Within MACE-MPA-0+D3(BJ) (machine-learned potential), Bi substituting for Te in AgHg2InTe4 (space group I-42m) (1 in 16) is found to have a substitution energy of 0.86 eV. Within rev-vdW-DF2, F_B in tetragonal Ir5Mg2B2As (space group P4/mbm) (1/12 substitution) (remark: doubtful: it includes the strain energy of another functional's geometry) is found to have a substitution energy of 1.44 eV. orthorhombic NbCuK2Se4 (100) (space group Fddd) (film thickness 5.7 Å) was studied in DFT-PBEsol, where its electron affinity equals 3.72 eV. Within DFT-PBEsol, orthorhombic VTi3O8 (010) (space group Immm) (film thickness 9.7 Å) is found to have a net moment of 0.08 μB/atom. Within DFT-HSE06, Al_Cd in orthorhombic GaCd2AgS4 (space group Pmn21) (1/8 substitution) is found to have a calculated widest gap near the Fermi level of 2.144 eV and a calculated gap between filled and empty levels of 0.000 eV. Experimentally, undoped GaCd2AgS4 (Pmn21) has a band gap of 2.15 eV (300 K). Mn_Cu in cubic Al6CuAg (space group Fm-3m) (1/4 substitution) was studied in N12 (remark: doubtful: it includes the strain energy of another functional's geometry), where its substitution energy equals -0.26 eV. Within DFT-r2SCAN, neutral V_O (site 2 of 2) in 4H hexagonal perovskite CrBaO3 (relative to the pure elements, supercell of 40 atoms) (remark: not the ground state; doubtful: it includes the strain energy of another functional's geometry) is found to have a defect formation energy of 2.62 eV. Within DFT-r2SCAN, H_O (site 1 of 3) in monoclinic Bi2SO6 (space group C2/c) (4.17% H doping) is found to have a net spin moment of the cell of 1 μB. Se substituting for P (site 3 of 4) in Ga2Al5P4As3 (space group R3m) (1 in 16) was studied in DFT-r2SCAN, where its substitution energy equals 0.82 eV. Sr_Sc in orthorhombic perovskite scandium aluminate (1/8 substitution) was studied in DFT-r2SCAN, where its calculated widest gap near the Fermi level equals 4.929 eV and its calculated gap between filled and empty levels equals 0.000 eV. Neutral V_Ir in rhombohedral IrKS2 (space group R-3m) (relative to the pure elements, supercell of 28 atoms) was studied in AM05 (remark: doubtful: it includes the strain energy of another functional's geometry), where its defect formation energy equals 2.61 eV. tetragonal VTaSi (100) (space group P4/nmm) (film thickness 12.3 Å) was studied in r2SCAN+SOC, where its density of states within about 0.2 eV of the Fermi level equals 0.667 states/eV per atom. Within HSEsol, neutral B_i in tetragonal AgRuScY (space group P4mm) (32-atom host supercell) is found to have a density of states within about 0.4 eV of the Fermi level of 0.451 states/eV per atom. Within DFT-PBEsol, the (11-20) surface of FeCo4Ni3 (space group R3m) (4.9 Å film) is found to have a surface energy of 2.79 J/m2. Within PET-OMat-S (machine-learned potential), rhombohedral HfCuNS (space group R-3m) (remark: without LO-TO splitting) is found to have a top optical phonon of 578 cm-1. Within DFT-PBEsol, Ga substituting for Zn in AgCuZnGeTe4 (space group I-4) (1 in 5) is found to have a density of states within about 0.4 eV of the Fermi level of 0.210 states/eV per atom.